Simulation summary

## zirconium tetrachloride [P2/c], uniaxially strained by -4.5% along [010]
MACE-MPA-0+D3(BJ) (machine-learned potential) results
atomic volume: 28 Å3/atom
measured: unstrained ZrCl4 (P2/c): volume 27.82 Å³/atom (diffraction)

## Ti5C3Si2 [C2/m], at 3 GPa
PET-OMAD-S (machine-learned potential) results
atomic volume: 12 Å3/atom

## NaCl-type tin selenide
PBEsol+SOC results
atomic volume: 26 Å3/atom
measured: volume 27.27 Å³/atom (diffraction)

## zinc germanium nitride [P3m1]
revPBE results
atomic volume: 12 Å3/atom
measured: ZnGeN2 (Pna21): volume 11.40 Å³/atom (diffraction)

## Ta₄AlC₃ MAX phase, under biaxial strain of -2.4% in the (0001) plane
GGA-PBEsol results
atomic volume: 12 Å3/atom
measured: unstrained Ta4AlC3 (P63/mmc): volume 12.64 Å³/atom (293 K, diffraction)

## Ru3Rh2Al5 [P4/mmm], +2% biaxial strain in the (100) plane
GGA-PBEsol results
atomic volume: 13 Å3/atom

## PtPd₂IrSi₄ [Pm]
SevenNet-l3i5 (machine-learned potential) results
atomic volume: 15 Å3/atom

## β-indium(III) selenide [R3̄m]
PBE+D3(BJ) results
atomic volume: 25 Å3/atom
measured: volume 27.85 Å³/atom (diffraction)

## HfReS₂Se₂ [P6̄m2], under biaxial strain of +1.2% in the (0001) plane
PBE+D3(BJ) results
atomic volume: 21 Å3/atom

## C49 HfSi2 [Cmcm]
GGA-PBEsol results
atomic volume: 16 Å3/atom
measured: volume 16.23 Å³/atom (diffraction)

## CoNi₂Cu₂ [R3̄m]
EAM (force field) results
atomic volume: 11 Å3/atom

## ordered SnS₀.₂₅Se₀.₇₅ [P4/mmm]
GGA-PBEsol results
atomic volume: 26 Å3/atom

## PbSiCSn [Pmm2]
GGA-PBEsol results
atomic volume: 22 Å3/atom

## La₃AgSiS₇ [P6₃], under biaxial strain of -1.5% in the (0001) plane
GGA-PBE results
atomic volume: 23 Å3/atom
measured: unstrained La3AgSiS7 (P63): volume 22.67 Å³/atom (293 K, diffraction)

## CuCoTiO₄ [Imma]
GGA-PBEsol results
atomic volume: 10 Å3/atom

## MnB₂ZrO₆ [R3̄]
MACE-MPA-0 (machine-learned potential) results
atomic volume: 11 Å3/atom

## double perovskite strontium zinc tungstate [P2₁/c], under biaxial strain of -1% in the (001) plane
LDA results
atomic volume: 12 Å3/atom
measured: unstrained Sr2ZnWO6 (P21/c): volume 12.52 Å³/atom (diffraction)

## 6H-silicon carbide, starting from P63mc structure 1
non-SCC DFTB (tight binding) results
atomic volume: 11 Å3/atom
measured: volume 10.36 Å³/atom (6-layer polytype, diffraction)

## L10 iron palladium
PET-OMat-S (machine-learned potential) results
atomic volume: 13 Å3/atom

## HfTaGa₄ [Pmmm]
PET-OMat-S (machine-learned potential) results
atomic volume: 17 Å3/atom

## Hf2SnSe4Te2 [P3m1]
rev-vdW-DF2 results
atomic volume: 27 Å3/atom

## hafnium lead carbide MAX phase
optB88-vdW results
atomic volume: 18 Å3/atom

## GaInO₃ [R3c], under biaxial strain of +3% in the (0001) plane
WC results
atomic volume: 12 Å3/atom
measured: unstrained GaInO3 (P63/mmc): volume 11.42 Å³/atom (diffraction)

## GaAlNP [P3m1]
r²SCAN results
atomic volume: 15 Å3/atom